First-principles data

arsenopyrite-type FeAsSe
functional: hybrid DFT (HSE06)
unit-cell parameter a: 5.842 Å
unit-cell edge length b: 5.840 Å
unit cell dimension c: 5.884 Å
mass density: 7.552 g/cc
average nearest-neighbor distance ⟨d_NN⟩: 2.321 Å
interaxial angle β in the conventional cell: 113.2 °
experiment: a = 5.959, b = 5.875, c = 5.998 Å (synchrotron powder X-ray diffraction, on the paper's own axes), density 7.24 g/cm³ (arsenopyrite type, 298 K, X-ray density)

Sr₂Ca₂Bi₂Se [I4/mmm], P = 1 GPa
functional: DFT (r2SCAN)
unit-cell parameter a: 5.316 Å
unit cell dimension c: 17.36 Å
mass density: 5.094 g/cc
average nearest-neighbor distance ⟨d_NN⟩: 2.972 Å
minimum first-shell distance around Sr: 3.078 Å
longest Sr–neighbour distance in the first coordination sphere: 3.335 Å

Sc₂In₂P₃F₃ [C2]
functional: hybrid DFT (HSE06)
unit-cell parameter a: 11.67 Å
unit-cell edge length b: 5.920 Å
unit cell dimension c: 6.877 Å
mass density: 3.800 g/cc
average nearest-neighbor distance ⟨d_NN⟩: 2.261 Å
interaxial angle β in the conventional cell: 120.3 °

Mg₂Pd₅P₂ [P4/mmm]
functional: DFT (r2SCAN)
unit-cell parameter a: 4.055 Å
unit cell dimension c: 8.376 Å
mass density: 7.750 g/cc
average nearest-neighbor distance ⟨d_NN⟩: 2.467 Å

MgAuP [P6₃/mmc], P = 12 GPa
functional: DFT (r2SCAN)
unit-cell parameter a: 4.088 Å
unit cell dimension c: 6.689 Å
mass density: 8.656 g/cc
average nearest-neighbor distance ⟨d_NN⟩: 2.537 Å
minimum first-shell distance around Au: 2.360 Å
longest Au–neighbour distance in the first coordination sphere: 2.360 Å

AgPtB [P3̄m1], -2% strain applied along the [112̄0] axis
functional: DFT (r2SCAN)
unit-cell parameter a: 2.979 Å
unit cell dimension c: 21.38 Å
mass density: 12.90 g/cc
average nearest-neighbor distance ⟨d_NN⟩: 2.226 Å
minimum first-shell distance around Pt: 2.149 Å
longest Pt–neighbour distance in the first coordination sphere: 2.206 Å

Ti₂MoPd [P4/mmm]
functional: DFT (r2SCAN)
unit-cell parameter a: 3.163 Å
unit cell dimension c: 6.248 Å
mass density: 7.919 g/cc
average nearest-neighbor distance ⟨d_NN⟩: 2.707 Å

NaCdI₃ [R3̄], (0001) biaxial strain, ε = -2%
functional: hybrid DFT (HSE06)
unit-cell parameter a: 7.559 Å
unit cell dimension c: 22.08 Å
mass density: 4.705 g/cc
average nearest-neighbor distance ⟨d_NN⟩: 3.011 Å
minimum first-shell distance around Cd: 2.974 Å
longest Cd–neighbour distance in the first coordination sphere: 3.022 Å

NiGe₄ [P3₁21]
functional: DFT (r2SCAN)
unit-cell parameter a: 6.099 Å
unit cell dimension c: 7.751 Å
mass density: 6.966 g/cc
average nearest-neighbor distance ⟨d_NN⟩: 2.474 Å
minimum first-shell distance around Ge: 2.449 Å
longest Ge–neighbour distance in the first coordination sphere: 3.028 Å

Pt₃Ni₄ [Immm], spin-restricted
functional: DFT (r2SCAN)
unit-cell parameter a: 2.684 Å
unit-cell edge length b: 3.531 Å
unit cell dimension c: 18.64 Å
mass density: 15.42 g/cc
average nearest-neighbor distance ⟨d_NN⟩: 2.566 Å

Mg2IrZnO6 [R3]
functional: DFT (r2SCAN)
unit-cell parameter a: 5.131 Å
unit cell dimension c: 13.75 Å
mass density: 6.392 g/cc
average nearest-neighbor distance ⟨d_NN⟩: 1.964 Å
minimum first-shell distance around Ir: 1.931 Å
longest Ir–neighbour distance in the first coordination sphere: 1.969 Å

In₂B₂Al₃As₇ [R3m]
functional: DFT (r2SCAN)
unit-cell parameter a: 3.936 Å
unit cell dimension c: 68.42 Å
mass density: 4.648 g/cc
average nearest-neighbor distance ⟨d_NN⟩: 2.330 Å
minimum first-shell distance around B: 2.055 Å
longest B–neighbour distance in the first coordination sphere: 2.079 Å